Computed values

We ran GFN1-xTB (tight binding) on B7InP8 (space group #25) (at 6 GPa) (remark: doubtful: it relaxed to a cell whose proportions differ from the given one's by over 8%) and found that its volume is 14.5 Å³/atom.
When CdMgO10Zn8 (space group #156) is calculated with PBE0@PBE, the calculated smallest direct gap is 2.494 eV.
We ran DFT (PBE) on AgZn3 (space group #187) and found that its lattice constant a is 2.861 Å, its lattice constant c is 8.793 Å, its density is 8.099 g/cm³, its mean distance to the nearest neighbour is 2.732 Å, its shortest distance from Ag to its first shell of neighbours is 2.786 Å and its longest distance from Ag to its first shell of neighbours is 2.861 Å.
When bcc Fe (space group Im-3m) (+3% biaxial strain in the (001) plane) is calculated with revTPSS, the volume is 11.3 Å³/atom. Experimentally, unstrained Fe (Im-3m) has a volume of 11.70 Å³/atom (8 K, diffraction).
We ran DFT (PBEsol) on Ca2FeTaO6 (space group P4/mmm) (on the lattice of Pb2FeTaO6) and found that its net magnetic moment is 0.38 μB/atom.
We ran r2SCAN meta-GGA on Pd4Se (space group #114) (-0.5% biaxial strain in the (001) plane) and found that its strain normal to the (001) plane is 0.744 %.
We ran DFT (PBEsol) on ClGe2Sc3 (space group #164) and found that its density of states within about 0.2 eV of the Fermi level is 0.314 states/eV per atom.
When In2GaP3 (space group P3m1) (-0.75% uniaxial strain along [0001]) is calculated with DFT (PBEsol), the mean electron effective mass is 0.07 m_e.